Computed values

According to HSE06, the (10-10) surface of hexagonal InSc₂N in P6₃/mmc (film thickness 14.0 Å) has a calculated electronic band gap of 0.0 eV.

At the HISS level, monoclinic AgCu₂Au₂Ni₄ in Cm shows a calculated electronic band gap of 0.0 eV.

At the HSE06 level, the (10-10) surface of hexagonal AlPdGd (film thickness 18.5 Å) shows a calculated electronic band gap of 0.0 eV.

According to HISS+SOC, orthorhombic barium magnesium fluoride (BaMgF₄) in Cmcm has a calculated electronic band gap of 10.4 eV. In the lab, BaMgF4 (Cmc21) shows an optical gap of 9.5 eV (absorption onset from transmission and excitation spectra).

According to optB88-vdW, the (100) surface of tetragonal Sc₅SiSe₄ in I4/m (film thickness 8.6 Å) has a calculated electronic band gap of 0.0 eV.

At the HISS level, the (010) surface of monoclinic AcCN₂F in P2₁/m (film thickness 10.3 Å) shows a calculated electronic band gap of 4.6 eV.

At the HSE06 level, the (100) surface of Ti2Pt2Pd in P4/mbm (7.3 Å film) shows a calculated electronic band gap of 0.0 eV.

At the HSE06 level, the (110) surface of cubic AlTl₂NaF₆ in Fm-3m (film thickness 8.8 Å) shows a calculated electronic band gap of 5.1 eV.

According to r2SCAN, the (010) surface of orthorhombic In₄PAs₃ in Pmn2₁ (film thickness 17.1 Å) has a calculated electronic band gap of 0.9 eV.

At the HSE03+SOC level, the (100) surface of tetragonal Hf₂CN in P4/nmm (film thickness 6.4 Å) shows a calculated electronic band gap of 0.0 eV.

According to HSE06, the (101) surface of tetragonal Cu₄Mg₂Ca in I4/mcm (film thickness 11.1 Å) has a calculated electronic band gap of 0.0 eV.

At the HSE06 level, orthorhombic Zn₃CdTe₄ in Pmm2 shows a calculated electronic band gap of 1.9 eV.

At the PBEsol level, orthorhombic Gd₂B₃C₂ in Cmmm shows a calculated electronic band gap of 0.0 eV.

According to HISS+SOC, a 2D form of trigonal ZnPbTe₂ in P3m1 (number of layers: 2) has a calculated electronic band gap of 1.3 eV.

At the rev-vdW-DF2 level, a 2D form of orthorhombic Sn₅Ge₃O₈ in Pmm2 (number of layers: 2) shows a calculated electronic band gap of 0.8 eV.

According to HSE06, the (100) surface of tetragonal GaIn₄As₄Sb in I-4m2 (film thickness 8.6 Å) has a calculated electronic band gap of 1.2 eV.

At the LDA (VWN) level, Ag4Cu in P4/mmm shows a calculated electronic band gap of 0.0 eV.

At the HSE06 level, hexagonal Ga₃PtNb₂ in P6₃/mmc shows a calculated electronic band gap of 0.0 eV.

At the TASK level, BaAuAgGe2 in I-4m2 shows a calculated electronic band gap of 0.0 eV.

According to HSE06, cubic Ti₆CSb₂ in Fm-3m has a calculated electronic band gap of 0.0 eV.

According to r²SCAN+rVV10, a 2D form of alpha-ruthenium(III) iodide in R-3 (number of layers: 5) has a calculated electronic band gap of 0.0 eV.

According to HSE06, a film, in (001) orientation, of Sn₂Ag₂Ba₃ (around 8 Å in thickness, indices relative to the ordered structure's axes, outermost Sn exchanged for Pb) has a calculated electronic band gap of 0.0 eV.

At the LAK level, K5Li3O4 in P-43m shows a calculated electronic band gap of 2.6 eV.

At the PBEsol level, the (11-20) surface of trigonal Al₆Au₃Co in P3m1 (film thickness 4.2 Å) shows a calculated electronic band gap of 0.0 eV.